## galena (lead sulfide), (001) slab, 17.7 Å film
DFT-PBEsol results
E_surf: 0.23 J/m^2

## AlCu in P4/mmm, (110) surface, 6.0 Å film
PET-OMat-S (machine-learned potential) results
E_surf: 1.19 J/m^2

## CsCl-type cesium bromide in Pm-3m, No. 221, substitutional Te impurity at the Br site, 1 in 16
DFT-PBEsol results
total spin moment ms of the cell: 0.999 μ_B
largest atomic spin magnetic moment: 0.403 μ_B

## In3Al3P3SbAs2 in Pm, No. 6
DFT-PBE results
incompressibility: 59 GPa

## Li2FeCoP2 in P-4m2, No. 115, substitutional Cu impurity at the Li site, 1 in 8
DFT-PBEsol results
remark: doubtful: it includes the strain energy of another functional's geometry
substitutional energy: 1.06 eV

## hafnium germanate(001) surface in I41/a, No. 88, 10.5 Å film
HSE06@PBE results
calculated bandgap: 5.61 eV

## rock-salt TiC in Fm-3m, (001) surface, 8.7 Å film
DFT-PBE results
E_surf: 1.65 J/m^2
experiment: TiC (Fm-3m): mean surface energy 1.19 J/m² (polycrystal)

## ordered InTe0.25S0.25Se0.5 in Cm, No. 8
PET-MAD-S 1.6+D3(BJ) (machine-learned potential) results
shear modulus (VRH average): 14.89 GPa
Young's modulus (Voigt–Reuss–Hill average): 37.98 GPa
max. Γ phonon freq. (computed cell): 273.4 cm-1
mixing energy relative to In2TeSe and In2SSe in the Cm structure: 11.27 meV atom⁻¹

## ordered Cd0.8Hg0.2S in Cm, No. 8, substitutional N impurity at the S site (site 3 of 5), 1 in 15
SevenNet-0 (machine-learned potential) results
substitutional energy: 3.26 eV

## PbGeS3, neutral Pb vacancy in a sheet, 20-atom cell
PBE+D3(BJ) results
remark: doubtful
valence band maximum below the vacuum level: 6.06 eV

## cuprite cuprous oxide(111) surface, 4.9 Å film
AM05 results
valence band maximum below the vacuum level: 5.23 eV
experiment: ionisation energy 5.62 eV (cuprite, simple cubic, (111) face, 300 K, photoemission with 6 eV laser light)

## ordered Hf0.5Zr0.25Ti0.25S2 in P2/m, No. 10, atomically thin sheet, 1 layer
r2SCAN+D3(BJ) results
mean NN distance: 2.498 Å
thickness between the outermost atoms: 2.944 Å
lattice constant a: 3.600 Å
b: 12.44 Å

## La3AlO6 in Cmc21, No. 36
DFT-PBEsol results
average volume per atom: 15.2 Å³ per atom

## ordered Cd0.5Zn0.5SnO3 in R3, No. 146, neutral Cd vacancy, 40-atom cell
DFT (r2SCAN) results
total spin moment ms of the cell: 2 μ_B
largest atomic spin magnetic moment: 0.372 μ_B

## zirconium triselenide in P21/m, No. 11, atomically thin sheet, 2 layers
PBE+D3(BJ) results
mean NN distance: 2.563 Å
thickness between the outermost atoms: 15.48 Å
average layer spacing d_avg: 9.267 Å

## sodium cuprate(III) in Cmcm, No. 63, neutral O vacancy, 32-atom cell, from the pure elements
PBE+D4 results
remark: doubtful: it includes the strain energy of another functional's geometry
E_f: 2.01 eV

## ordered Ge0.75Si0.25 in C2/m, No. 12, under +1% of biaxial strain in the (11-20) plane
DFT (LDA) results
lattice constant a: 6.866 Å
b: 3.905 Å
lattice constant c: 13.07 Å

## wurtzite gallium arsenide(10-10) surface, 13.9 Å film
DFT-PBEsol results
CBM depth below vacuum: 4.08 eV
experiment: GaAs (F-43m): electron affinity 4.07 eV (300 K)

## Sn2SeTe in R-3m, (11-20) surface, 4.3 Å film
PET-OMAD-S (machine-learned potential) results
E_surf: 0.25 J/m^2

## MgSnAs2 in R3m, No. 160
RPBE results
C44: 14.68 GPa

## TaMoSe4 in P-6m2, neutral Mo vacancy, 24-atom cell
PBE+D3(BJ) results
density of states within about 0.4 eV of the Fermi energy: 0.681 states/eV per atom

## rock-salt lanthanum monoselenide(110) surface in Fm-3m, No. 225, 10.6 Å film
DFT-PBE results
density of states within about 0.2 eV of the Fermi energy: 0.649 states/eV per atom

## indium, slab model of the (110) surface, about 15 Å thick, with Sb for the outermost In
DFT-PBEsol results
calculated bandgap: 0.00 eV

## rock-salt calcium selenide(001) surface, 11.8 Å film
HSE06@PBE results
calculated minimum direct band gap: 3.366 eV
experiment: bulk CaSe (Fm-3m): smallest direct gap 4.9 eV